According to HSE06+D3(BJ), titanium diselenide (TiSe₂) (R3̄m) has a density of states within about 0.2 eV of the Fermi level of 0.149 states/eV per atom.

In experiments on unstrained VSi2 (P6222), the shear modulus is 142 GPa and the Young's modulus is 342.6 GPa (single crystal, Hill average of measured single-crystal elastic constants). According to r2SCAN meta-GGA, vanadium disilicide (VSi₂) (I4/mmm) (on the lattice of VGe2) has a density of states within about 0.2 eV of the Fermi level of 0.440 states/eV per atom, a mean Fermi velocity of 4.908 10⁵ m/s, a shear modulus (Hill average) of 98.07 GPa, a Young's modulus (Hill average) of 215.0 GPa, an elastic constant C11 of 157.7 GPa and an elastic constant C12 of 79.35 GPa.

According to HSE06 hybrid DFT, AlZn₇Sr₂ (P4̄m2) has a density of states within about 0.2 eV of the Fermi level of 0.428 states/eV per atom.

At the MS0 level, Al₂Ag₅ (I4/mmm) (at 7.5 GPa) shows a density of states within about 0.2 eV of the Fermi level of 0.216 states/eV per atom.

At the r2SCAN meta-GGA level, AgNiTi₄ (P4/mmm) (+2% biaxial strain in the (110) plane) shows a density of states within about 0.2 eV of the Fermi level of 0.704 states/eV per atom, an energy relative to the unstrained cell of 5.682 meV/atom and a mean in-plane stress, positive in tension of 2.892 GPa.

At the AM05 level, PtIr₅ (Cmmm) shows a density of states within about 0.2 eV of the Fermi level of 1.044 states/eV per atom.

At the AM05 level, AlSrBr₆ (Fm3̄m) shows a density of states within about 0.2 eV of the Fermi level of 1.111 states/eV per atom, an elastic constant C11 of 55.73 GPa, an elastic constant C12 of 4.43 GPa and an elastic constant C44 of -1.71 GPa.

According to DFT-LDA, Ta₈V (I4/mmm) has a density of states within about 0.2 eV of the Fermi level of 1.355 states/eV per atom.

At the SOGGA11 level, Ti5Pb (Cmmm) shows a density of states within about 0.2 eV of the Fermi level of 1.325 states/eV per atom.

According to mBEEF, ZnSc₂LaN (P4/mmm) has a density of states within about 0.2 eV of the Fermi level of 0.740 states/eV per atom.

According to LAK, FeKO₃ (Pm3̄m) has a density of states within about 0.2 eV of the Fermi level of 0.362 states/eV per atom, a spin polarisation near the Fermi level of -53.36 % and a largest spin moment on one atom of 3.199 μB.

At the DFT (PBEsol) level, Lu₃S₄ (C2/m) shows a density of states within about 0.2 eV of the Fermi level of 0.227 states/eV per atom.

At the rVV10 level, GaFeMnV (F4̄3m) shows a density of states within about 0.2 eV of the Fermi level of 0.704 states/eV per atom, a mean Fermi velocity of 1.869 10⁵ m/s, a spin polarisation near the Fermi level of -83.92 %, a shear modulus (Hill average) of 106.4 GPa, a Young's modulus (Hill average) of 272.8 GPa and an elastic constant C11 of 310.7 GPa.

At the r2SCAN meta-GGA level, Sc2Cu (I4/mmm) shows a density of states within about 0.2 eV of the Fermi level of 1.187 states/eV per atom and a mean Fermi velocity of 2.368 10⁵ m/s.

At the HSE06 hybrid DFT level, NiZrSi₃ (Cmmm) shows a density of states within about 0.2 eV of the Fermi level of 0.165 states/eV per atom.

According to DFT (PBEsol), Sn₂Zn₂Sr₃ (Immm) (+1.5% biaxial strain in the (001) plane) has a density of states within about 0.2 eV of the Fermi level of 0.410 states/eV per atom, an energy relative to the unstrained cell of 2.876 meV/atom and a mean in-plane stress, positive in tension of 1.150 GPa.

At the SCAN+rVV10 level, 1T-vanadium disulfide (P3̄m1) (at 1.5 GPa) shows a density of states within about 0.2 eV of the Fermi level of 0.703 states/eV per atom and a mean Fermi velocity of 3.257 10⁵ m/s.

According to optB88-vdW, Ga₂Hf₃ (P4/mbm) (+1% biaxial strain in the (001) plane) has a density of states within about 0.2 eV of the Fermi level of 1.064 states/eV per atom.

According to TM, W₆VTa (Cmmm) (remark: doubtful) has a density of states within about 0.2 eV of the Fermi level of 0.324 states/eV per atom.

At the optB86b-vdW level, Sc2ZrPd (P4/mmm) (-1% biaxial strain in the (001) plane) (remark: doubtful: the average over energy may be far from the value at the Fermi level itself, and can even change the other way) shows a density of states within about 0.2 eV of the Fermi level of 1.175 states/eV per atom.

At the PBEsol+SOC level, PtNi2Cu2Al5 (P4mm) shows a density of states within about 0.2 eV of the Fermi level of 0.310 states/eV per atom.

At the r2SCAN+D3(BJ) level, 3R-Ta2CS2 (R-3m) shows a density of states within about 0.2 eV of the Fermi level of 0.263 states/eV per atom.

At the r2SCAN meta-GGA level, Ti₅N₄ (R3̄m) (on the lattice of Hf5N4) (remark: doubtful: a control may not isolate what it is meant to, or may not be quite as described) shows a density of states within about 0.2 eV of the Fermi level of 0.709 states/eV per atom.

According to HSE06 hybrid DFT, body-centered cubic lanthanum has a density of states within about 0.2 eV of the Fermi level of 2.510 states/eV per atom and a mean Fermi velocity of 3.138 10⁵ m/s.